Calculated properties

Compound & Symmetry & System & Functional & Remark & Energy of formation [eV/atom] & measured \\
\hline
HfZrO4 & P21/m & - & r²SCAN & doubtful: it includes the strain energy of another functional's geometry & -3.82 & - \\
Cu₂Ag₄GaSn & Amm2, #38 & - & GGA-PBEsol & - & 0.02 & - \\
GeC₇ & P4̄3m, #215 & - & LAK & doubtful: it includes the strain energy of another functional's geometry & 0.74 & - \\
Ge₂Si & I4̄m2, #119 & - & SCAN & doubtful: it includes the strain energy of another functional's geometry & 0.03 & - \\
NaLi₃C₂O₆ & C2/m, #12 & - & GGA-PBE & - & -1.79 & - \\
B2 CoAl & Pm3̄m, #221 & - & r²SCAN & doubtful: it includes the strain energy of another functional's geometry & -0.53 & formation enthalpy = -26.4 kcal/mol (298 K) \\
Ir₂PdNiSi₂Ge₂ & Pm, #6 & - & DFT-LDA & - & -0.46 & - \\
RuNi & R3̄m, #166 & - & SevenNet-l3i5 (machine-learned potential) & - & 0.16 & - \\
In2Al2Se3S3 & C2 & - & PET-MAD-S 1.6 (machine-learned potential) & - & -0.86 & - \\
CdSnSiGeO₇ & P1, #1 & - & GGA-PBE & - & -1.85 & - \\
Mg₂Cd₂CaZnO₆ & Cm, #8 & - & GGA-PBEsol & - & -1.92 & - \\
HfSiO₄ & I4₁/amd, #141 & - & GGA-PBE & - & -3.14 & formation enthalpy = -2050 kJ/mol (powder, 298 K, drop solution calorimetry) \\
Sn3GeTe4Se4 & - & sheet & PET-OMat-S (machine-learned potential) & - & -0.14 & - \\
alpha-NiS & P6₃/mmc, #194 & - & GGA-PBEsol & - & -0.39 & formation enthalpy = -92.8 kJ/mol, or -0.481 eV/atom (NiAs type, 298 K) \\
Cd₃SeTe₂ & Imm2, #44 & - & GGA-PBEsol & doubtful: it includes the strain energy of another functional's geometry & -0.42 & - \\
PdNiGe & P4/nmm, #129 & - & GGA-PBEsol & doubtful: it includes the strain energy of another functional's geometry & -0.50 & - \\